compound, space group, method, remark, volume [Å³/atom], measured
δ-TiN, -, DFT (PBEsol), -, 9.4, volume = 9.51 Å³/atom (diffraction)
monoclinic Co2GeSi, P21, SevenNet-0 (machine-learned potential), -, 11.7, -
triclinic In2Cu2STe2Se, P1, DFT (PBE), -, 27.1, -
In2SbAs, Cm, PET-MAD-S 1.6 (machine-learned potential), -, 31.5, -
Sn2SiGeSe8, P-1, DFT (PBEsol), -, 24.4, -
rhombohedral OsIrCu2O6, R-3, DFT (PBE), -, 10.7, -
orthorhombic RbCsS3, Cmc21, DFT (PBEsol), -, 31.0, -
rhombohedral CuNi2Co2, R-3m, MACE-MPA-0 (machine-learned potential), -, 11.1, -
trigonal GaCu2ScO4, P-3m1, r2SCAN+D3(BJ), -, 11.7, -
moganite (SiO2), -, BKS (force field), doubtful, 12.1, "volume = 12.67 Å³/atom (298 K, diffraction)"
monoclinic Nb4C3N2, C2/m, DFT (PBE), -, 12.7, -
rhombohedral CdPbSTe, R3m, PET-MAD-S 1.6 (machine-learned potential), -, 27.2, -
monoclinic Ge4SSe3, Pm, DFT-LDA, -, 21.1, -
tetragonal NbZrHf2Pb4O12, I4/mmm, MACE-MPA-0 (machine-learned potential), -, 14.4, -
ScAsSe2Te, R3m, r2SCAN+D3(BJ), -, 24.8, -
monoclinic Cs2NbSbW2O12, C2/m, PET-MAD-S 1.6+D3(BJ) (machine-learned potential), -, 15.3, -
trigonal GaAl5N4P2, P31m, DFT (PBEsol), -, 13.4, -
molybdomenite (PbSeO3), -, rev-vdW-DF2, -, 15.9, volume = 15.93 Å³/atom (diffraction)
cubic Al3BN4, P-43m, DFT (PBE), -, 9.4, -
thortveitite-type Cd2As2O7, C2/m, DFT (PBEsol), -, 13.9, "volume = 13.55 Å³/atom (293 K, diffraction)"
monoclinic IrTiSi2, P21/m, DFT (PBEsol), -, 13.9, -
ScVAs2Br2, Pm, PBE+D3(BJ), -, 22.8, -
hexagonal Al4B4N4As3P, P-6m2, DFT-LDA, -, 14.7, -
cubic Cu4ScY3, Im-3m, r2SCAN meta-GGA, -, 19.8, -